- SrCuScSe2S (Cmcm), holes: r2SCAN + SOC (remark: The undoped crystal's own electrons and holes change the coefficient by 10 μV/K or more up to 10¹⁸ per cm³ at 900 K, and the second set's often at heavier doping and lower temperature too. Those values hang on the gap, and on giving electrons and holes the same relaxation time. r2SCAN usually makes a gap too narrow. HSE06 gives these bands a gap of 1.57 eV) Seebeck coefficient at 300 K (doping 1e+18 per cm³) 444 μV/K, Seebeck coefficient at 300 K (doping 1e+19 per cm³) 253 μV/K, Seebeck coefficient at 300 K (doping 1e+20 per cm³) 104 μV/K, Seebeck coefficient at 300 K (doping 1e+21 per cm³) 51 μV/K
- SbBrO2F6 (P2/c): r2SCAN+rVV10 rms displacement along one axis at 298 K (Sb) 0.128 Å, rms displacement along one axis at 298 K (Br) 0.137 Å, rms displacement along one axis at 298 K (O) 0.184 Å, rms displacement along one axis at 298 K (F) 0.175 Å
- Cu2MgSn3S8 (R-3m): r2SCAN mean phonon frequency (Cu) 107 cm-1, mean phonon frequency (Mg) 248 cm-1, mean phonon frequency (Sn) 135 cm-1, mean phonon frequency (S) 255 cm-1
- Bi2Ge2S5 (P-3m1): r2SCAN+rVV10 formation energy -0.30 eV/atom
- Mn3Nb6O11 (P-3m1): r2SCAN+U vibrational free energy (50 K) 63 meV/atom, vibrational free energy (100 K) 62 meV/atom, vibrational free energy (200 K) 54 meV/atom, vibrational free energy (298 K) 39 meV/atom, vibrational free energy (600 K) -45 meV/atom, vibrational free energy (1000 K) -213 meV/atom
- ThPtIn (P-62m): PBEsol + SOC highest phonon energy 23 meV
- CoCr2SeS3 (Imm2): r2SCAN isochoric specific heat at 298 K 0.460 J/(g K)
- SrHf(AsO4)2 (C2/m), free carriers (electrons): r2SCAN + SOC Seebeck coefficient at 900 K (doping 1e+18 per cm³) -684 μV/K, Seebeck coefficient at 900 K (doping 1e+19 per cm³) -486 μV/K, Seebeck coefficient at 900 K (doping 1e+20 per cm³) -288 μV/K, Seebeck coefficient at 900 K (doping 1e+21 per cm³) -103 μV/K
- ordered Mg0.6Hg0.4Se (I-4m2), free carriers (electrons): HSE06 + SOC Seebeck coefficient at 300 K (doping 1e+18 per cm³) -260 μV/K, Seebeck coefficient at 300 K (doping 1e+19 per cm³) -99 μV/K, Seebeck coefficient at 300 K (doping 1e+20 per cm³) -26 μV/K
- SnTa2O6 (C2/m): r2SCAN (remark: has imaginary modes) most imaginary phonon frequency -160 cm-1, highest phonon frequency 858 cm-1, highest longitudinal phonon frequency at gamma 841 cm-1
- K2ZnSi2O6 (C222_1), at 300 K: r2SCAN cubic forces at classical thermal displacements percent of harmonic 15, four phonon percent of heat carrying phonons scattering 22, tunnelling percent of conductivity 26
- luzonite-type InGa3P4 (P-43m): r2SCAN Frohlich mass (hole) 0.50 m_e, Frohlich mass (electron) 0.16 m_e
- TlBiSe2 (R-3m), at 300 K: r2SCAN+rVV10 lattice thermal conductivity (a) 1.2 W/(m K), lattice thermal conductivity (b) 1.2 W/(m K), lattice thermal conductivity (c) 0.93 W/(m K) [lab value: thermal conductivity = 1.1 W/(m K) (300 K, less the electrons' part)]
- Ag3(CO3)2 (P-1): r2SCAN+rVV10 vibrational free energy (50 K) 87 meV/atom, vibrational free energy (100 K) 84 meV/atom, vibrational free energy (200 K) 70 meV/atom, vibrational free energy (298 K) 48 meV/atom, vibrational free energy (600 K) -51 meV/atom, vibrational free energy (1000 K) -232 meV/atom
- YAgO2 (P6_3/mmc): r2SCAN band gap's slope at 300 K -0.76 meV/K, band gap's zero point shift -342 meV, band gap's shift at 300 K -495 meV, band gap's change from 0 to 300 K -153 meV, mean electronic permittivity 4.60
- MnSO4 (Pmn21), at 600 K: r2SCAN+U frequency below which heat is carried in 100 nm grains (50%) 71 cm-1, frequency below which heat is carried in 100 nm grains (90%) 217 cm-1